Calculated properties

## GeZrO3 [Amm2]
GGA-PBE results
me*: 0.60 m_e

## sinoite (Si2N2O), shear strain of +3% between the [001] and [100] directions
PET-OMat-S (machine-learned potential) results
E_strained − E_unstrained: 2.036 meV/atom
stress in shear: 1.780 GPa

## PbFe2SnO6 [P4/mmm]
GGA-PBE results
remark: doubtful
DOS within ~0.2 eV of EF: 0.379 states/eV per atom

## SnMoS4 [P2/m]
rev-vdW-DF2 results
V/N: 20.6 Å3/atom

## antifluorite Mg2Pb
vdW-DF-cx results
bulk modulus B0: 42 GPa
observed: bulk modulus 38.6 GPa (Voigt average from measured stiffnesses)

## SnCSi2O8 [P3m1], at 6 GPa
GGA-PBEsol results
ΔV/V0: -3.910 %

## LaNi3In6 [Pmmn]
GGA-PBE results
ΔEf: -0.31 eV atom⁻¹

## GaP [P63mc], fixed GaAs cell
HSE06@PBE results
computed bandgap: 1.66 eV
observed: GaP (P63mc): band gap 2.19 eV (nanostructure, film, 10 K, photoluminescence excitation)

## HfTi2NbN4 [P2/m], at 4 GPa
GGA-PBEsol results
lattice constant a: 5.273 Å
cell length b: 3.042 Å
unit cell dimension c: 5.286 Å
mass per unit volume: 8.783 g cm⁻³
average nearest-neighbour interatomic distance: 2.134 Å
shortest Ti nearest-neighbour distance: 2.114 Å

## Hf2Ag [I4/mmm]
GGA-PBEsol results
DOS within ~0.2 eV of EF: 0.414 states/eV per atom
mean Fermi speed: 4.620 10⁵ m/s

## MoReSn2S8 [Pmm2], uniaxial [001] strain of +0.5%
rev-vdW-DF2 results
V/N: 20.8 Å3/atom

## ordered Zn0.5Cd0.5Te [P4/mmm]
GGA-PBE results
ΔEf: -0.19 eV atom⁻¹